Computed values

formula, space group, case, functional, remark, result, measured
vacancy-ordered double perovskite Rb2TeBr6, Fm-3m, -, PBE, -, formation energy per atom -1.15 eV/atom, -
(100) InSc2YN4 surface, I-4m2, 9.2 Å film, PBEsol, -, specific surface energy 1.04 J/m^2, -
SnSi3, Fmm2, "(010) surface, 4.8 Å film, hydrogen-capped", r²SCAN, -, E_vac − E_VBM 5.14 eV, -
(010) NbTaLi2O6 surface, Amm2, 6.6 Å film, PBE, -, calculated E_g 3.92 eV, -
TiHf7C5, Cm, -, r²SCAN, -, formation energy per atom -0.92 eV/atom, -
InCuSSe, Pmm2, "neutral Cu vacancy, 32-atom cell, from the pure elements", SevenNet-0 (machine-learned potential), -, formation energy 0.33 eV, -
YCl3, C2/m, -, PBE+D3(BJ), -, total (electronic + ionic) dielectric constant 5.7, -
NbWS4, P-6m2, "neutral W interstitial, 24-atom cell, from the pure elements", r²SCAN, doubtful: it includes the strain energy of another functional's geometry, formation energy 0.55 eV, -
Ag3O4, P21/c, -, PBE, doubtful, mean density of states in a window of roughly ±0.4 eV centred on E_F 0.418 states/eV per atom, -
Si2CGe, P-4m2, "neutral C vacancy, 32-atom cell, from the pure elements", SevenNet-0 (machine-learned potential), doubtful: it relaxed to a cell whose proportions differ from the given one's by over 8%, formation energy 0.42 eV, -
Ga3Al3As4Sb2, Cm, -, PBE, -, orientationally averaged effective hole mass (harmonic average) 0.106 m₀; G_VRH 35.78 GPa; VRH Young's modulus 88.88 GPa; highest Γ-point phonon frequency of the simulation cell 335.6 cm^-1; ΔH_mix relative to Al3As2Sb (Imm2) and Ga3As2Sb (Imm2) 3.449 meV/atom; Hill-averaged Poisson ratio 0.242, -
Al2LiNaO4, C2/m, -, PBE, doubtful: it includes the strain energy of another functional's geometry, formation energy per atom -2.60 eV/atom, -
ilmenite-type TiCdO3, -, -, SevenNet-0 (machine-learned potential), -, formation energy per atom -2.31 eV/atom, "formation enthalpy = -1231 kJ/mol (298 K, Barin's thermochemical tables)"
PtSSe, P-3m1, -, PBE+D3(BJ), -, cell length a 3.673 Å; length of lattice vector c 9.506 Å, -
ordered PtTe0.5S1.5, -, 2D sheet, SevenNet-l3i5 (machine-learned potential), doubtful: the cell and its end members may not have kept one structure, ΔE_mix vs. isostructural 2D PtTe2 and 2D PtS2 25.74 meV/atom, -
Cd3SSe2, Imm2, -, PBE, -, formation energy per atom -0.62 eV/atom, -
SnPbZrTiO6, Pmm2, -, SevenNet-l3i5 (machine-learned potential), -, mean atomic volume 14.5 Å^3/atom, -
MoAsBr, R3m, "sheet, 1 layer", PBE+D3(BJ), doubtful, EA 5.19 eV, -
ordered Sn0.1Ge0.6Si0.3, R3m, -, GFN1-xTB (tight binding), -, mean density of states in a window of roughly ±0.4 eV centred on E_F 0.092 states/eV per atom, -
sinoite (Si2N2O), -, "(010) face, 5.5 Å film", PW91, -, E_vac − E_VBM 6.40 eV, -
Ga2In2S3Se, P3m1, "Br at the S position (site 3 of 3), 1 in 12", PBE+D3(BJ), doubtful, net magnetic moment of the simulation cell (spin only) 0.111 μB; largest single-site spin moment (m_max) 0.006 μB, -
hexagonal FeSe, P63/mmc, "As substituting for Se, 25% As", PBE, -, cell length a 3.792 Å; length of lattice vector c 5.001 Å; ⟨d⟩ from the doped site to its 6 NNs 2.497 Å; relative change in volume per atom -2.209 %, -
(110) CoTi surface, Pm-3m, 10.4 Å film, PBEsol, -, vacuum work function 4.16 eV, -
3R-WS2, -, "2D sheet, 5 layers", PET-MAD-S 1.6+D3(BJ) (machine-learned potential), -, cleaving energy 0.54 J/m^2, -